Computed values

Q: What does r2SCAN meta-GGA give for MgScZnNi in F-43m, No. 216?
A: The V/N is 16 Å3/atom.

Task: estimate the PET-OMat-S (machine-learned potential) result for Ti₄Ni₃ in P6/mmm, No. 191.
Answer: V/N 14 Å3/atom

Task: estimate the DFT (PBEsol) result for MgZrNi₂ in Fm-3m, No. 225.
Answer: V/N 15 Å3/atom

Q: What does r2SCAN meta-GGA give for Hf₄C₃N in P4/mmm, No. 123?
A: The V/N is 12 Å3/atom.

Q: What does vdW-DF2 give for Sc₄HfCu in P4/mmm, No. 123?
A: The V/N is 23 Å3/atom.

Q: What does r2SCAN meta-GGA give for Hf₂TiCN₂ in Imm2, No. 44?
A: The V/N is 11 Å3/atom.

Q: What does BLYP give for HfPd₄Au in F-43m, No. 216?
A: The V/N is 18 Å3/atom.

Task: estimate the PET-OMat-S (machine-learned potential) result for LaAgAu₂ in I4/mmm, No. 139.
Answer: V/N 23 Å3/atom

Task: estimate the r²SCAN+rVV10 result for ZrRuCuZn in Pmmm, No. 47.
Answer: V/N 15 Å3/atom

Task: estimate the HISS result for NiZrF₆ in R-3, No. 148.
Answer: V/N 16 Å3/atom

Q: What does r²SCAN+D3(BJ) give for Sb₄O₄SeS in Pm, No. 6?
A: The V/N is 22 Å3/atom.

Q: What does rMS-RPBEl give for MoRu7 in Cmm2?
A: The V/N is 14 Å3/atom.

Q: What does GFN1-xTB (tight binding) give for TiO₂(B) (+0.5% uniaxial strain along [001])?
A: The V/N is 11 Å3/atom.
In experiments on unstrained TiO2 (P42/mnm), the volume is 10.41 Å³/atom (diffraction).

Q: What does PET-OMAD-S (machine-learned potential) give for NaLiTa2S4 in P-3m1?
A: The V/N is 16 Å3/atom.

Task: estimate the DFT (PBEsol) result for YInAl2N4 in I-4 (+3% biaxial strain in the (001) plane).
Answer: V/N 13 Å3/atom

Q: What does non-SCC DFTB (tight binding) give for BN in F-43m (+3.6% uniaxial strain along [111])?
A: The V/N is 7 Å3/atom.
In experiments on unstrained BN (F-43m), the volume is 5.91 Å³/atom (diffraction).